Computed values

We ran HSE06 hybrid DFT on MgGaF6 in Fm-3m and found that its magnitude of the largest F magnetic moment within atomic spheres is 0.17 μB.
When KCe2InBr8 in P2/m is calculated with HSE06 hybrid DFT, the magnitude of the largest Ce magnetic moment within atomic spheres is 0.99 μB.
We ran HSE06 hybrid DFT on Sr2NiO4 in Fd-3m and found that its magnitude of the largest Ni magnetic moment within atomic spheres is 2.17 μB and its magnitude of the largest O magnetic moment within atomic spheres is 0.41 μB.
When Ba4GdMn3O12 in R-3m is calculated with HSE06 hybrid DFT, the magnitude of the largest Gd magnetic moment within atomic spheres is 6.88 μB, the magnitude of the largest Mn magnetic moment within atomic spheres is 2.70 μB and the magnitude of the largest O magnetic moment within atomic spheres is 0.13 μB.
When V3TeBr4Cl3 in P1 is calculated with HSE06 hybrid DFT, the magnitude of the largest V magnetic moment within atomic spheres is 1.91 μB and the magnitude of the largest Te magnetic moment within atomic spheres is 0.15 μB.
When Fr2RbZnF6 in Fm-3m is calculated with HSE06 hybrid DFT, the magnitude of the largest Zn magnetic moment within atomic spheres is 0.29 μB and the magnitude of the largest F magnetic moment within atomic spheres is 0.12 μB.
When K2LiF4 in C2/m is calculated with HSE06 hybrid DFT, the magnitude of the largest F magnetic moment within atomic spheres is 0.41 μB.
When RbBaFe2Br8 in P-1 is calculated with HSE06 hybrid DFT, the magnitude of the largest Fe magnetic moment within atomic spheres is 4.02 μB and the magnitude of the largest Br magnetic moment within atomic spheres is 0.18 μB.
We ran HSE06 hybrid DFT on LiSc3Cl8 in R-3m and found that its magnitude of the largest Sc magnetic moment within atomic spheres is 0.53 μB.
Measurements on MnV2O4 (I41/a) find an ordered moment of 0.95 μB (tetragonal distorted spinel, single crystal, for V, single-crystal neutron diffraction). Measurements on MnV2O4 (Fd-3m) find an ordered moment of 4.2 μB (for Mn, roughly, at 5 K, by neutron diffraction, on a powder). We ran HSE06 hybrid DFT on tetragonal spinel MnV2O4 in I41/a and found that its magnitude of the largest Mn magnetic moment within atomic spheres is 4.04 μB and its magnitude of the largest V magnetic moment within atomic spheres is 1.52 μB.
When RbCaFe2Cl8 in C2/m is calculated with HSE06 hybrid DFT, the magnitude of the largest Fe magnetic moment within atomic spheres is 4.07 μB and the magnitude of the largest Cl magnetic moment within atomic spheres is 0.20 μB.
We ran HSE06 hybrid DFT on MnRhO4 in Cmmm and found that its magnitude of the largest Mn magnetic moment within atomic spheres is 2.77 μB, its magnitude of the largest Rh magnetic moment within atomic spheres is 0.55 μB and its magnitude of the largest O magnetic moment within atomic spheres is 0.13 μB.
When CuSc7Cl12 in R-3 is calculated with HSE06 hybrid DFT, the magnitude of the largest Sc magnetic moment within atomic spheres is 0.63 μB.
We ran HSE06 hybrid DFT on Cs3CuCd2Br9 in P-3m1 and found that its magnitude of the largest Cu magnetic moment within atomic spheres is 0.58 μB.
We ran HSE06 hybrid DFT on Cs3Cu2MnCl9 in P-3m1 and found that its magnitude of the largest Mn magnetic moment within atomic spheres is 4.51 μB and its magnitude of the largest Cu magnetic moment within atomic spheres is 0.66 μB.
We ran HSE06 hybrid DFT on NaCaMnBr6 in P312 and found that its magnitude of the largest Mn magnetic moment within atomic spheres is 4.18 μB and its magnitude of the largest Br magnetic moment within atomic spheres is 0.13 μB.
When Cu2AlCl6 in Ibam is calculated with HSE06 hybrid DFT, the magnitude of the largest Cu magnetic moment within atomic spheres is 0.49 μB.
We ran HSE06 hybrid DFT on SrPtAsO6 in P312 and found that its magnitude of the largest Pt magnetic moment within atomic spheres is 0.37 μB and its magnitude of the largest O magnetic moment within atomic spheres is 0.18 μB.
We ran HSE06 hybrid DFT on AcMn2O6 in P-31m and found that its magnitude of the largest Mn magnetic moment within atomic spheres is 2.63 μB and its magnitude of the largest O magnetic moment within atomic spheres is 0.41 μB.
When AcPtSnO6 in P-31c is calculated with HSE06 hybrid DFT, the magnitude of the largest Pt magnetic moment within atomic spheres is 0.42 μB and the magnitude of the largest O magnetic moment within atomic spheres is 0.17 μB.
When CuRuO(AsO4) in P-1 is calculated with HSE06 hybrid DFT, the magnitude of the largest Cu magnetic moment within atomic spheres is 0.65 μB, the magnitude of the largest Ru magnetic moment within atomic spheres is 0.62 μB and the magnitude of the largest O magnetic moment within atomic spheres is 0.14 μB.
When NaTeCl6 in C2/m is calculated with HSE06 hybrid DFT, the magnitude of the largest Cl magnetic moment within atomic spheres is 0.12 μB and the magnitude of the largest Te magnetic moment within atomic spheres is 0.12 μB.
When Sr3CrV2O9 in P-3m1 is calculated with HSE06 hybrid DFT, the magnitude of the largest Cr magnetic moment within atomic spheres is 2.49 μB and the magnitude of the largest V magnetic moment within atomic spheres is 0.76 μB.
We ran HSE06 hybrid DFT on Ba2Cu2RhO6 in R-3m and found that its magnitude of the largest Rh magnetic moment within atomic spheres is 0.69 μB, its magnitude of the largest Cu magnetic moment within atomic spheres is 0.64 μB and its magnitude of the largest O magnetic moment within atomic spheres is 0.16 μB.
When Ca3Ga3Ge3O14 in P321 is calculated with HSE06 hybrid DFT, the magnitude of the largest O magnetic moment within atomic spheres is 0.26 μB.
When CsCaFe2Cl8 in C2/m is calculated with HSE06 hybrid DFT, the magnitude of the largest Fe magnetic moment within atomic spheres is 4.07 μB and the magnitude of the largest Cl magnetic moment within atomic spheres is 0.19 μB.
We ran HSE06 hybrid DFT on NiPtCrO6 in P-31c and found that its magnitude of the largest Cr magnetic moment within atomic spheres is 2.03 μB, its magnitude of the largest Ni magnetic moment within atomic spheres is 1.83 μB, its magnitude of the largest O magnetic moment within atomic spheres is 0.53 μB and its magnitude of the largest Pt magnetic moment within atomic spheres is 0.26 μB.
When CsPdF6 in R-3m is calculated with HSE06 hybrid DFT, the magnitude of the largest Pd magnetic moment within atomic spheres is 0.50 μB.
We ran HSE06 hybrid DFT on KHgZnF6 in P-31c and found that its magnitude of the largest Hg magnetic moment within atomic spheres is 0.30 μB and its magnitude of the largest F magnetic moment within atomic spheres is 0.20 μB.
When KNaBiCl6 in P312 is calculated with HSE06 hybrid DFT, the magnitude of the largest Bi magnetic moment within atomic spheres is 0.13 μB and the magnitude of the largest Cl magnetic moment within atomic spheres is 0.12 μB.
When AgCu2O2(SO4)2 in C2/m is calculated with HSE06 hybrid DFT, the magnitude of the largest O magnetic moment within atomic spheres is 0.87 μB and the magnitude of the largest Cu magnetic moment within atomic spheres is 0.79 μB.
We ran HSE06 hybrid DFT on Mg2ScI6 in P-1 and found that its magnitude of the largest Sc magnetic moment within atomic spheres is 0.72 μB.